- monoclinic O3 Sn1 Sr1 (space group C2/m): PET-OMat-S (machine-learned potential) mean phonon thermal conductivity κph at a temperature of 300 K 5.193 W m⁻¹ K⁻¹, average lattice thermal conductivity of the isotopically pure crystal at 300 K 5.213 W m⁻¹ K⁻¹ [lab value: O3 Sn1 Sr1 (Pnma): thermal conductivity 4.5 W/(m K) (polycrystal, 295 K)]
- cubic Ba2 O6 Se1 Sr1 (space group Fm-3m): MN12-SX computed lowest direct bandgap 4.930 eV
- MnP-type NiGe, uniaxial [001] strain of +2%, laterally clamped: PET-OMAD-S (machine-learned potential) strain energy 2.809 meV per atom, longitudinal stress in uniaxial tension (+) or compression (−) 3.308 GPa
- trigonal C4 Si3 Ti1 (space group P3m1): GLLB-SC directional harmonic mean hole mass ⟨1/mh*⟩⁻¹ 0.816 m₀